First-principles data

Ac2Mn2As2O3 (I4/mmm) by DFT-r2SCAN → net magnetic moment μ 0.89 μ_B/atom
Na3Ba2NpO6 (C2/m) by r2SCAN+U → average Bader charge of Na 0.87 e, average Bader charge of Ba 1.51 e, average Bader charge of Np 2.57 e, average Bader charge of O -1.37 e
tetragonal MgGaAlTe4 (I-4, #82) by r2SCAN+rVV10 → average Bader charge of Mg 1.59 e, average Bader charge of Ga 0.71 e, average Bader charge of Al 1.99 e, average Bader charge of Te -1.07 e
monoclinic Zr2Ni (C2/m, #12) by DFT-r2SCAN → maximum ρλ over the transport axes 20.2 ×10⁻¹⁶ Ω m²
orthorhombic Ag5ZnAl (Cmcm, #63) by DFT-r2SCAN → Im ε_inter at ħω = 3 eV 6.8, Im ε_inter at ħω = 5 eV 3.3
monoclinic NaNb3Te4O16 (P21/m, #11) by DFT-r2SCAN → mean atomic volume 14.2 Å³ per atom [measured: volume = 14.08 Å³/atom (diffraction)]
triclinic C6H4AgN3O3 (P-1, #2) by r2SCAN+rVV10 shifted to the HSE06 gap → direct optical absorption onset E_onset at 1 μm⁻¹ 3.37 eV, theoretical absorption threshold measured from the band-gap energy 0.11 eV, direct optical absorption onset E_onset at 10 μm⁻¹ 3.64 eV, α_dir(589 nm) 0.00 per μm, limiting efficiency of a 0.5-micrometre-thick solar cell based on the direct absorption spectrum 1.8 %
triclinic Ag5O2(PO4)2 (P-1, #2) by DFT-r2SCAN → rate of change of the band gap with pressure 13.9 meV/GPa, theoretical dE_g/d ln V -0.58 eV, theoretical V(∂Eg^dir/∂V) -0.38 eV, relative change in magnetic moment per unit volumetric strain, (dM/M)/(dV/V) -0.31, modulus of hydrostatic compression 41.8 GPa
tetragonal ZrTiZnIn (P4mm, #99) by DFT-r2SCAN → minimum Ti–Zn interatomic distance 2.78 Å, minimum Zr–Zn interatomic distance 2.89 Å, smallest indium–indium separation d_min 3.01 Å
tetragonal Sr2IrPt3As4 (P-4m2, #115) by DFT-r2SCAN → saturation magnetisation μ_0M_s 0.027 T, DOS spin polarization at EF -5 %
tetragonal YNi4Ga8 (I4/mmm, #139) by DFT-r2SCAN → mean atomic volume 14.2 Å³ per atom
orthorhombic LuScO3 (lutetium scandate) (Pnma, #62) by DFT-r2SCAN → C11 383 GPa, C12 133 GPa, C13 126 GPa, C22 223 GPa, C23 119 GPa, C33 314 GPa